BaZn2Ge2 (I4/mmm): calculated and measured properties

Lattice constant c
- calculated, DFT-PBEsol: 10.34 Å
- experiment: 10.583 Å (powder, X-ray diffraction)
- experiment: 10.555 Å (X-ray diffraction)

Lattice constant a
- calculated, DFT-PBEsol: 4.498 Å
- experiment: 4.527 Å (X-ray diffraction)
- experiment: 4.533 Å (powder, X-ray diffraction)